Simulation summary

Calculations on ScAlTe$_{3}$ (#36) with r2SCAN+rVV10 yield a volume of 31.4 Å³ per atom.
With r2SCAN, we obtain for FeCo3Ni3 (R3m) a volume of 10.8 Å³ per atom.
Calculations on KV4O8 (I4/m) with r2SCAN yield a volume of 11.1 Å³ per atom. As measured, it has a volume of 11.13 Å³/atom (diffraction).
Calculations on CuAgAu2 (P4/mmm) with r2SCAN yield a volume of 15.9 Å³ per atom.
Calculations on Ba$_{2}$Cu$_{2}$NbF$_{12}$ (#2) with r2SCAN+U yield a volume of 14.0 Å³ per atom.
With r2SCAN, we obtain for Ba$_{2}$SeO$_{5}$ (#107) a volume of 17.1 Å³ per atom.
Calculations on MgNi$_{2}$P$_{4}$ (#70) with r2SCAN yield a volume of 15.6 Å³ per atom.
Calculations on Fe$_{2}$Ni (#164) with r2SCAN yield a volume of 11.5 Å³ per atom.
Calculations on Ho5Ni19P12 (P-62m) with r2SCAN yield a volume of 12.8 Å³ per atom.
Calculations on YCo$_{2}$In (#51) with r2SCAN yield a volume of 18.1 Å³ per atom.
Calculations on (HPOI$_{3}$)(AsF$_{6}$) (#62) with r2SCAN+rVV10 yield a volume of 20.2 Å³ per atom.
Calculations on Y$_{4}$FeGe$_{8}$ (#25) with r2SCAN yield a volume of 20.5 Å³ per atom.
Calculations on ZrFe5Si3 (P63/m) with r2SCAN yield a volume of 13.0 Å³ per atom.
With r2SCAN+rVV10, we obtain for half-Heusler LiMgSb a volume of 24.1 Å³ per atom.
Calculations on NbMn$_{2}$B$_{4}$ (#71) with r2SCAN yield a volume of 8.9 Å³ per atom.
Calculations on Mn$_{2}$FeTaO$_{6}$ (#7) with r2SCAN yield a volume of 10.7 Å³ per atom.
With r2SCAN, we obtain for MnFeAl$_{4}$ (#123) a volume of 13.3 Å³ per atom.
With r2SCAN+rVV10, we obtain for FeC6N2H6S2Cl2 (C2/c) a volume of 12.3 Å³ per atom. In experiments on it, the volume is 12.97 Å³/atom (diffraction).
Calculations on Fe$_{3}$Ni$_{4}$Al (#139) with r2SCAN yield a volume of 11.4 Å³ per atom.
Calculations on Ag2ZnGeTe4 (I-4) with HSE06 yield a volume of 30.8 Å³ per atom.
Calculations on ThS (Fm-3m) with r2SCAN yield a volume of 23.4 Å³ per atom. Experimentally, it has a volume of 22.93 Å³/atom (diffraction).
Calculations on Gd$_{2}$AgTl (#225) with r2SCAN yield a volume of 26.2 Å³ per atom.
With r2SCAN, we obtain for TiMo (#65) a volume of 15.8 Å³ per atom.
With r2SCAN+U, we obtain for MnTi3V2(PO4)6 (R3) a volume of 12.3 Å³ per atom.